Calculated properties

Formula, Symmetry, Case, Functional, Remark, Result, lab value
Pb3SSe2, P-3m1, -, DFT-LDA, -, G_Hill 35.63 GPa; VRH Young's modulus 89.58 GPa; second-order elastic constant C11 106.9 GPa; second-order elastic constant C12 31.00 GPa; second-order elastic constant C13 46.99 GPa; second-order elastic constant C33 89.50 GPa, -
dizirconium carbide (Zr2C), "R-3m, #166", lattice parameters set to Ti2C values, DFT-LDA, -, calculated energy gap 0.00 eV, -
CuAl3, "R-3m, #166", -, LDA (VWN), doubtful, DOS within ~0.2 eV of EF 0.414 states/eV per atom; mean Fermi velocity ⟨vF⟩ 9.259 10⁵ m/s, -
Tl3SbTe3, "R3m, #160", -, PW91, -, hole effective mass mh* harmonically averaged over directions 0.785 m_e, -
lanthanum zinc titanate (La2ZnTiO6), "Fm-3m, #225", -, vdW-DF-C09, doubtful, hole effective mass mh* harmonically averaged over directions 0.761 m_e, -
LuOs2Si2, "I4/mmm, #139", -, GGA-PBE, -, volume 16.6 Å³/atom, -
marcasite-type ruthenium diantimonide, "Pnnm, #58", -, r2SCAN meta-GGA, -, wavenumber of the lowest-lying optical phonon at the Brillouin zone centre (negative if imaginary) 93.51 cm⁻¹, -
NbCrCN, "P3m1, #156", -, GGA-PBEsol, -, formation energy per atom -0.48 eV/atom, -
CsAgO, "I4/mmm, #139", I4/mmm symmetry prior to optimization, SevenNet-l3i5 (machine-learned potential), -, volume 28.7 Å³/atom, volume 26.96 Å³/atom (diffraction)
Os2B3C, Pmn21, at 4 GPa, MACE-MPA-0 (machine-learned potential), -, volume 8.8 Å³/atom, -
ZrSi5N8, "I-4, #82", -, GFN1-xTB (tight binding), doubtful, hole effective mass mh* harmonically averaged over directions 3.254 m_e, -
RuCo3Ni2, "Pmmm, #47", -, GGA-PBEsol, -, DOS within ~0.2 eV of EF 1.256 states/eV per atom; spin polarization near EF -34.11 %; maximum spin magnetic moment on a single atom 1.754 μB, -
MgCd2ZnSe4, I-4, -2.4% biaxial strain in the (001) plane, WC, -, hole effective mass mh* harmonically averaged over directions 0.256 m_e, -
ordered Hf0.375Ti0.625N, "P2/m, #10", (001)-plane biaxial strain: +3%, r2SCAN meta-GGA, -, DOS within ~0.4 eV of EF 0.406 states/eV per atom; average in-plane stress (σxx + σyy)/2 (tensile > 0) 14.89 GPa, -
Al4Se3S, Pm, -, PBE0@PBE, -, calculated minimum direct band gap 2.560 eV, -
HfSeTe, -, 2D form, PET-MAD-S 1.6 (machine-learned potential), -, formation energy per atom -1.25 eV/atom, -
SnGe3, P-4m2, -, DFT-LDA, without LO-TO splitting, highest-frequency Γ mode without LO–TO splitting 263 cm⁻¹, -
ordered Hf0.25Zr0.75O2, "P4/mmm, #123", -, GGA-PBEsol, -, cell length a 3.574 Å; c-axis lattice parameter 10.11 Å; density 7.457 g/cm³; avg. NN distance rNN 2.187 Å, -
LaTiNO2, "Pmma, #51", lattice parameters set to LaZrNO2 values, r2SCAN meta-GGA, doubtful, hole effective mass mh* harmonically averaged over directions 0.472 m_e, -
EuLu2Se4, "Pnma, #62", -, PBE+U, -, magnetic moment 1.00 μ_B/atom, -
Cu2GeP2Cl2, Fmm2, -, GGA-PBE, -, volume 21.2 Å³/atom, -
RbAgO, "P4/nmm, #129", -, PBE0@PBE, -, calculated minimum direct band gap 2.713 eV, -
WMoSe4, P-6m2, -3.6% biaxial strain in the (0001) plane, DFT-LDA, -, volume 18.4 Å³/atom, -
ThGeSe, "I4/mmm, #139", under uniaxial strain of -2.4% in the [100] direction, PET-OMat-S (machine-learned potential), -, total energy per atom referenced to zero strain 6.161 meV/atom; uniaxial stress (tension positive) -3.378 GPa, -